MgGa2S4 [I-4]
functional: r2SCANh
volume: 22.1 Å^3/atom
measured: MgGa2S4 (C2/c): volume 20.81 Å³/atom (diffraction)